SCAN+rVV10 run on Al4S2SeTe3 (P1) finished: calculated energy gap = 2.61 eV
r2SCAN meta-GGA run on F6HgPb (R-3), on the lattice of HgSnF6 finished: calculated energy gap = 1.87 eV
HSE06 hybrid DFT run on BrCl2HRb4 (P2/m), +1% uniaxial strain along [100] finished: calculated energy gap = 4.42 eV
GLLB-SC run on HfS4Sn (Cm) finished: calculated energy gap = 2.30 eV
evGW0@r2SCAN run on AgP2 (P21/c), -1% biaxial strain in the (100) plane finished: calculated energy gap = 0.97 eV
mBEEF run on Mo2S5SeSn (Cm), -2% biaxial strain in the (001) plane finished: calculated energy gap = 0.00 eV
HSE06 hybrid DFT run on GaO4Ta (Cmmm), +2% uniaxial strain along [010] finished: calculated energy gap = 3.68 eV; vs expt.: unstrained GaO4Ta (P2/c): band gap = 4.61 eV (powder, diffuse reflectance)
WC run on BaAl2Sn3 (P6/mmm), on the lattice of BaGa2Sn3 finished: calculated energy gap = 0.00 eV
PBEsol+DMFT run on Au2RhRu (I-4m2) finished: calculated energy gap = 0.00 eV
PBEsol+DMFT run on CoPd5 (Cmmm) finished: calculated energy gap = 0.00 eV
HSEsol run on FeGaMn4 (C2/m) finished: calculated energy gap = 0.00 eV
DFT-LDA run on Ge7Si (P-4m2), at 4 GPa finished: calculated energy gap = 0.24 eV
DD-r2SCANH run on NaGaPbO4 (I-4), on the lattice of NaGaGeO4 finished: calculated energy gap = 4.05 eV
HSE06 hybrid DFT run on OZn (I4/m) finished: calculated energy gap = 2.79 eV; vs expt.: OZn (wurtzite, P63mc): band gap = 3.37 eV
rSCAN run on F4InLi (Cmmm) finished: calculated energy gap = 5.18 eV
r2SCAN meta-GGA run on AgIn2NiBiSb (C2), at 2 GPa finished: calculated energy gap = 0.00 eV